With rev-vdW-DF2, we obtain for SnGe2N4 [Imma, no. 74] (+1% biaxial strain in the (010) plane) a calculated Eg (direct) of 0.797 eV.
With DFT-PBEsol, we obtain for NaCl-type lanthanum monoxide (+1.5% biaxial strain in the (001) plane) a phonon-limited basal-plane resistivity at 300 K of 17.09 uOhm cm, a 300 K lattice-scattering resistivity along c of 16.28 uOhm cm, a λ of 0.606 and a conduction-electron mean free path at 300 K of 5.553 nm. In the lab, unstrained LaO (Fm-3m) shows an electron–phonon coupling constant of 0.68 (polycrystal, by McMillan's formula, McMillan equation). In the lab, unstrained LaO (NaCl type, Fm-3m) shows a resistivity of 270 μΩ cm (300 K).
Calculations on Hg5ZnSe2Te4 [P3m1, no. 156] (on the lattice of Cd5ZnSe2Te4) with vdW-DF-C09 yield a calculated energy band gap of 0.00 eV.
Calculations on BaTiF6 [R-3m] (+2.4% uniaxial strain along [11-20], other dimensions held) with DFT-PBEsol yield a calculated energy band gap of 4.56 eV.